Calculated properties

Pt8AgAu intermetallic (P2/m) / PBEsol / cell volume per atom: 15.3 Å³ per atom
Mn3FeCo4 intermetallic (P4/mmm) / PBEsol / cell volume per atom: 11.1 Å³ per atom
c-hafnium(IV) nitride, -1.2% uniaxial strain parallel to [111] / HSE06 / calculated minimum direct band gap: 1.949 eV / hole effective mass (harmonic mean over directions): 0.486 m_0 / energy relative to the unstrained structure: 1.560 meV atom⁻¹ / uniaxial stress (tension positive): -3.935 GPa; vs experiment: unstrained Hf3N4 (I-43d): band gap = 2.05 eV (soft X-ray absorption and emission spectroscopy)
Sn2ZrGe3Se12 (P1) / r2SCAN / formation enthalpy: -0.45 eV atom⁻¹
Fe3CoPt4Ni4 intermetallic (Pmm2) / PET-OMat-S (machine-learned potential) / minimum optical phonon frequency ω_min at the Γ point (imaginary modes negative): 72.65 cm-1
BaCdGeS4 (P2_1/m) / mBJ / hole effective mass (harmonic mean over directions): 1.197 m_0 / median optical transition energy: 6.904 eV
CaMn2O5 (Pmmn) / r2SCAN (remark: not the ground state) / total magnetic moment per atom: 0.75 μB/atom
Ir3Rh3Pt2Al8 intermetallic (Fmm2), ordered Fmm2 structure with 43% unlike-atom pairs / r2SCAN+SOC (remark: doubtful: it includes the strain energy of another functional's geometry) / ΔE relative to the Fmm2 ordered structure (57% unlike pairs): -2.245 meV atom⁻¹